First-principles data

r2SCAN+rVV10 gives AlBAs2 in C2/m a D(E) averaged from about 0.2 eV below to about 0.2 eV above EF of 0.234 states/eV per atom.

GGA-PBE predicts that CaMnBi2 in No. 129 (+1.5% shear strain between [110] and [001]) (remark: not the ground state) has a D(E) averaged from about 0.2 eV below to about 0.2 eV above EF of 0.650 states/eV per atom, a spin polarisation of the electronic states near the Fermi level of -14.25 %, a largest atomic spin magnetic moment of 3.546 μ_B, an E_strain of 0.210 meV per atom and a τ_shear of 0.250 GPa. Measurements on unstrained CaMnBi2 (P4/nmm) find an ordered moment of 3.68 μB (single crystal, for Mn, 50 K, single-crystal neutron diffraction).

GGA-PBEsol gives MnCoPd2 in No. 47 (+1.2% biaxial strain in the (100) plane) a D(E) averaged from about 0.2 eV below to about 0.2 eV above EF of 0.860 states/eV per atom, a Fermi velocity averaged over the Fermi surface of 3.040 10⁵ m/s, a spin polarisation of the electronic states near the Fermi level of -62.98 % and a largest atomic spin magnetic moment of 3.763 μ_B.

GGA-PBE gives MnHI in No. 194 (remark: doubtful) a D(E) averaged from about 0.2 eV below to about 0.2 eV above EF of 0.217 states/eV per atom and a spin polarisation of the electronic states near the Fermi level of -41.17 %.

GGA-PBEsol predicts that Fe2CoNi in No. 123 (remark: doubtful) has a D(E) averaged from about 0.2 eV below to about 0.2 eV above EF of 1.085 states/eV per atom and a spin polarisation of the electronic states near the Fermi level of -38.75 %.

DFT-LDA predicts that MoP (molybdenum phosphide) in No. 187 (-2.25% biaxial strain in the (0001) plane, other dimensions held) has a D(E) averaged from about 0.2 eV below to about 0.2 eV above EF of 0.336 states/eV per atom, a Fermi velocity averaged over the Fermi surface of 7.001 10⁵ m/s, an E_strain of 24.37 meV per atom and an average in-plane stress (tensile positive) of -12.93 GPa.

LDA (VWN) gives Ni2In2Bi in No. 156 a D(E) averaged from about 0.2 eV below to about 0.2 eV above EF of 0.550 states/eV per atom.

GGA-PBEsol predicts that Ti2Nb3N5 in No. 12 has a D(E) averaged from about 0.2 eV below to about 0.2 eV above EF of 0.425 states/eV per atom.

WC gives L10 NiZn in P4/mmm a D(E) averaged from about 0.2 eV below to about 0.2 eV above EF of 0.299 states/eV per atom.

PW91 gives a nanosheet of ordered ReS0.5Se1.5 (on the lattice of W2SSe3) a D(E) averaged from about 0.2 eV below to about 0.2 eV above EF of 0.343 states/eV per atom.

vdW-DF-cx predicts that Zr2Ti2NbN5 in Immm (+1.5% biaxial strain in the (100) plane) has a D(E) averaged from about 0.2 eV below to about 0.2 eV above EF of 0.395 states/eV per atom and an average in-plane stress (tensile positive) of 7.713 GPa.

DFT-LDA predicts that MnFeAlAs in P21 (-1% uniaxial strain along [100]) has a D(E) averaged from about 0.2 eV below to about 0.2 eV above EF of 0.834 states/eV per atom, a spin polarisation of the electronic states near the Fermi level of -29.73 % and a largest atomic spin magnetic moment of 1.816 μ_B.

GGA-PBE predicts that Co2NiIn3 in P-3m1 has a D(E) averaged from about 0.2 eV below to about 0.2 eV above EF of 0.504 states/eV per atom, a spin polarisation of the electronic states near the Fermi level of -8.57 % and a largest atomic spin magnetic moment of 0.851 μ_B.

rSCAN gives LiLaSb2 in No. 129 (remark: doubtful) a D(E) averaged from about 0.2 eV below to about 0.2 eV above EF of 0.200 states/eV per atom.

GGA-PBEsol predicts that Sr2Hg4CdIn in R-3m (+1.6% uniaxial strain along [1-100]) has a D(E) averaged from about 0.2 eV below to about 0.2 eV above EF of 0.439 states/eV per atom, an E_strain of 0.644 meV per atom and a uniaxial normal stress (compression negative) of 0.516 GPa.

GGA-PBEsol gives HfRu in Pm-3m (on the lattice of HfCo) a D(E) averaged from about 0.2 eV below to about 0.2 eV above EF of 0.223 states/eV per atom, a Fermi velocity averaged over the Fermi surface of 8.417 10⁵ m/s, a G_Hill of 133.5 GPa, a polycrystalline Young's modulus (Hill) of 350.7 GPa, a C11 of 534.2 GPa and a C44 of 115.6 GPa.

revPBE gives HfCrCN in No. 156 (on the lattice of HfMoCN) (remark: doubtful) a D(E) averaged from about 0.2 eV below to about 0.2 eV above EF of 0.493 states/eV per atom and a Fermi velocity averaged over the Fermi surface of 2.785 10⁵ m/s.

GGA-PBEsol gives PtNi3Si4 in No. 6 (+0.5% biaxial strain in the (001) plane) a D(E) averaged from about 0.2 eV below to about 0.2 eV above EF of 0.263 states/eV per atom, an E_strain of 0.549 meV per atom and an average in-plane stress (tensile positive) of 1.502 GPa.

rev-vdW-DF2 predicts that Cd2Sb2O5 in No. 164 (remark: doubtful) has a D(E) averaged from about 0.2 eV below to about 0.2 eV above EF of 0.067 states/eV per atom.

GGA-PBEsol gives W2Mo2Ru3Rh in No. 6 (-2.4% uniaxial strain along [100]) a D(E) averaged from about 0.2 eV below to about 0.2 eV above EF of 0.799 states/eV per atom, an E_strain of 9.389 meV per atom and a uniaxial normal stress (compression negative) of -8.295 GPa.

vdW-DF-C09 gives NbWS4 in Cm (+2.4% uniaxial strain along [001]) a D(E) averaged from about 0.2 eV below to about 0.2 eV above EF of 0.453 states/eV per atom.

GGA-PBE predicts that PtNi4 in No. 166 has a D(E) averaged from about 0.2 eV below to about 0.2 eV above EF of 1.661 states/eV per atom, a spin polarisation of the electronic states near the Fermi level of -78.05 % and a largest atomic spin magnetic moment of 0.729 μ_B.

BLYP predicts that Co3Cu2 in No. 164 (+1.2% uniaxial strain along [0001]) has a D(E) averaged from about 0.2 eV below to about 0.2 eV above EF of 0.688 states/eV per atom, a spin polarisation of the electronic states near the Fermi level of -51.81 % and a largest atomic spin magnetic moment of 1.547 μ_B.

GGA-PBE gives TiPtSe4 in No. 10 (remark: doubtful) a D(E) averaged from about 0.2 eV below to about 0.2 eV above EF of 0.250 states/eV per atom.